formula & space group & system & observed & theory & remark & result \\
\hline
GaB$_4$As$_3$PSb & P1, #1 & uniaxial strain ∥ [100]: -2.4% & - & r²SCAN & - & distance from boron to the furthest atom in its first coordination sphere 2.277 Å; average strain perpendicular to the loading direction 0.581 % \\
Pb$_2$ZnSe$_2$Te & P$\bar{3}$m1, #164 & - & - & PBEsol & - & mean atomic volume 26 Å3/atom \\
LaGeS & P4/nmm & - & - & PBEsol & - & ρ × λ parallel to the c axis 102.7 10⁻¹⁶ Ω m² \\
HfAuZn2 & F-43m & - & - & r²SCAN & - & heat of formation -0.3 eV atom⁻¹ \\
Sr3CaLi2 & P4/mmm & - & - & BEEF-vdW & - & density of states N(E) averaged over approximately E$_F$ ± 0.2 eV 1.086 states/eV per atom \\
Cd$_4$Hg$_2$SSe$_5$ & P3m1, #156 & - & - & r²SCAN & - & heat of formation -0.6 eV atom⁻¹ \\
W$_2$Ru$_3$Al$_3$ & Amm2, #38 & - & - & PBEsol & - & density of states N(E) averaged over approximately E$_F$ ± 0.2 eV 0.439 states/eV per atom; G$_{VRH}$ 93.69 GPa; E$_{VRH}$ 248.4 GPa; Poisson's ratio (Hill) 0.326; longitudinal sound speed in the polycrystalline material 5.744 km/s; v$_t$ (polycrystal) 2.922 km/s \\
epsilon-FeSi-type nickel monosilicide & - & -3% equibiaxial strain in (001), other strain components zero & - & HSE06 & - & density of states N(E) averaged over approximately E$_F$ ± 0.2 eV 0.195 states/eV per atom; ΔE vs. the undeformed cell 27.63 meV atom⁻¹; mean in-plane normal stress in the tension-positive convention -14.31 GPa \\
Al$_3$GaP$_2$As$_2$ & Amm2, #38 & uniaxial strain ∥ [100]: -1.6% & - & r²SCAN & - & wavenumber of the lowest-lying optical phonon at the Brillouin zone centre (negative if imaginary) 79.94 cm^-1; direction-averaged optical dielectric constant 8.341; static refractive index n(0) averaged over directions 2.888 \\
Pb$_5$CdS$_5$Se & P3m1, #156 & +2% [0001] uniaxial strain, lateral dimensions fixed & - & HLE17 & - & theoretical minimum direct band gap 1.486 eV \\
RbClF$_6$ & R$\bar{3}$m, #166 & - & - & PET-MAD-S 1.6 (machine-learned potential) & without LO-TO splitting & maximum zone-center phonon frequency (no LO-TO splitting) 585 cm^-1 \\
gupeiite (triiron silicide) & - & uniaxial strain ∥ [001]: -2.4% & unstrained Fe3Si (Fm-3m): volume 11.34 Å³/atom (diffraction) & PET-OMat-S (machine-learned potential) & - & mean atomic volume 11 Å3/atom \\
Pt2AuZn3 & P4/mmm & at 3 GPa & - & HSE06 & - & theoretical energy band gap 0.0 eV \\
BaTa2O6 & P-31m & - & - & MN12-L & doubtful & average electron effective mass 2.01 m₀ \\
Al$_5$Si & Cmmm, #65 & - & - & r²SCAN & - & theoretical energy band gap 0.0 eV \\
C49 TiSi2 & Cmcm & - & - & PET-OMAD-S (machine-learned potential) & without LO-TO splitting & maximum zone-center phonon frequency (no LO-TO splitting) 458 cm^-1 \\
SrSnP$_2$O$_8$ & C2/m, #12 & - & - & BLYP+U & - & theoretical minimum direct band gap 4.122 eV \\
A15 niobium-tin & Pm$\bar{3}$n, #223 & - & volume 18.33 Å³/atom (diffraction) & SCAN+rVV10 & - & mean atomic volume 18 Å3/atom \\
MgCd3SeTe3 & P3m1 & +1.5% uniaxial strain along [11-20], other dimensions held & - & PET-MAD-S 1.6 (machine-learned potential) & without LO-TO splitting & maximum zone-center phonon frequency (no LO-TO splitting) 264 cm^-1 \\
TaBiV2O10 & Amm2 & on the lattice of TaNbV2O10 & - & r²SCAN & - & wavenumber of the lowest-lying optical phonon at the Brillouin zone centre (negative if imaginary) -59.46 cm^-1; direction-averaged optical dielectric constant 5.335; static refractive index n(0) averaged over directions 2.310 \\
TiCoPtAl & I$\bar{4}$m2, #119 & - & - & PET-OMat-S (machine-learned potential) & without LO-TO splitting & maximum zone-center phonon frequency (no LO-TO splitting) 342 cm^-1 \\
NaGaS$_2$ & P$\bar{3}$m1, #164 & - & - & PBEsol & - & mean atomic volume 18 Å3/atom \\
TiNiGe & Pnma, #62 & uniaxial strain ∥ [010]: +1% & TiNiGe (Pnma): a = 6.244, b = 3.747, c = 7.147 Å (powder, experimental cell quoted from ICSD 53862, on the paper's own axes); unstrained TiNiGe (NiTiSi type, Pnma): density 7.11 g/cm³ (293 K, X-ray density, X-ray diffraction) & r²SCAN & - & a-axis length 6.208 Å; b lattice parameter 3.762 Å; lattice parameter c 7.069 Å; mass per unit volume 7.209 g/cc; average distance from each atom to its closest neighbor 2.443 Å; min. Ge–1NN distance 2.359 Å \\
BiSbS$_2$Te & Cm, #8 & - & - & rVV10 & - & average electron effective mass 0.55 m₀ \\